Computed values

intermetallic Co₄Pt in I4/m, no. 87, (100) face; r2SCAN; surface energy: 2.3 J/m2
gallium niobium oxide (GaNbO₄) in C2/m, no. 12; r2SCAN; magnetic moment per atom: 0.0 μB per atom
cobalt boride (Co₂B) in I4/mcm, no. 140; r2SCAN; mass density: 8.29 g/cm3; decomposition energy (negative if stable): 9 meV per atom; cohesive energy of the solid: 5.40 eV/atom; total DOS at the Fermi energy: 0.41 per eV per atom; vs experimental value: density 8100 kg/m³
Ca₂GaPN₄ in I-4, no. 82; r2SCAN; bulk modulus K: 135 GPa
tin tantalum oxide (Sn₇TaO₁₆) in C2, no. 5; r²SCANh; calculated bandgap: 0.0 eV
hafnium ruthenium germanide (Hf₁₅RuGe₁₆) in Cm, no. 8; r2SCAN; mass density: 11.33 g/cm3; decomposition energy (negative if stable): 73 meV per atom; cohesive energy of the solid: 5.73 eV/atom; total DOS at the Fermi energy: 0.36 per eV per atom
intermetallic MgCu₅Ga₇ in Imm2, no. 44; r2SCAN; magnetic moment per atom: 0.0 μB per atom
perovskite CaRhO₃; r2SCAN; formation energy per atom: -1.9 eV/atom
Bi₄P₃Te in Pm, no. 6; r2SCAN; cell volume per atom: 28 Å³/atom
Y7V8MoO32 in C2, (10-1) surface; r2SCAN; surface energy: 1.2 J/m2
thorium carbide (ThC₂) in I4/mmm, no. 139, (110) face; r²SCAN+rVV10; vacuum work function: 2.1 eV; vs experimental value: ThC2 (C2/c): work function 3.5 eV (thermionic)
TbPdGe in Pnma; r2SCAN; bulk modulus K: 114 GPa
scheelite-type ErVO₄, Fᵢ defect; r²SCAN, against HSE06's band edges (remark: 4f levels left out); donor ionization energy ΔED from the conduction band edge: 2.39 eV; acceptor level above the VBM: 1.88 eV; deepest defect energy level (above the VBM or below the CBM, whichever is closer): 1.88 eV
barium silver telluride (Ba₂Ag₂Te₃) in C2/m, no. 12; r2SCAN; cell volume per atom: 34 Å³/atom
Ho₂TeSe₂ in Fddd, no. 70, (013) face; r²SCAN+rVV10; surface energy: 0.6 J/m2
MgHgSeS in R3m; r²SCAN+rVV10; cell volume per atom: 26 Å³/atom
Sr₂SnSe₃F₂ in Pnma, no. 62, (111) face; r2SCAN; surface energy: 0.5 J/m2
Ca₄GeN₄ in P2₁/c, no. 14, Coᵢ defect; the study of a defect (r²SCAN, against HSE06's band edges); E_f(defect) at EF = (EV + EC)/2 for the most favorable chemical potentials: 1.79 eV; energy to form the interstitial from its elemental reservoir at a mid-gap Fermi level: 1.69 eV
Ca₃Mg₂Fe(CO₃)₆ in P-1, no. 2; r²SCAN+U; formation energy per atom: -2.3 eV/atom
intermetallic Ta₃Co in Pm-3n, no. 223, (211) face; r2SCAN; vacuum work function: 4.0 eV
intermetallic Fe₄Co in I4/m, no. 87; r2SCAN; magnetic moment per atom: 2.5 μB per atom
rock salt HfN, ISPIN = 1; r2SCAN; cell volume per atom: 12 Å³/atom; vs experimental value: HfN (Fm-3m): volume 11.53 Å³/atom (diffraction)
Cu₁₆InB₁₅Se₃₂ in I-4, no. 82, (100) face; r2SCAN; surface energy: 1.2 J/m2
intermetallic CeMnSn in C2/m, no. 12; r2SCAN; bulk modulus K: 73 GPa
CrSi₃₅C₃₆ in P3m1, no. 156; r2SCAN (remark: the magnetic order is undecided); magnetic moment per atom: 0.0 μB per atom
intermetallic Sr₂NiCu in P6₃/mmc, no. 194; r²SCAN+rVV10; bulk modulus K: 28 GPa
Nd₅Ge₃C in P6₃/mcm, no. 193, (0001) face; r2SCAN; surface energy: 0.8 J/m2
Mn2ZnN in Cmcm; r2SCAN; formation energy per atom: -0.4 eV/atom
NaGaSiO₄ in Pna2₁, no. 33; DD-r²SCANH with spin-orbit coupling; calculated bandgap: 8.3 eV
MgO in Fm-3m, (100) surface; r²SCAN+U+rVV10; valence band maximum below the vacuum level: 5.5 eV; vs experimental value: ionisation energy 6.7 eV (rock-salt, (100) face)
pyrite-type PdSb₂; r2SCAN; cell volume per atom: 23 Å³/atom; vs experimental value: volume 22.51 Å³/atom (diffraction)
Cu3Au-type HfIr₃, (221) face; r2SCAN; vacuum work function: 4.6 eV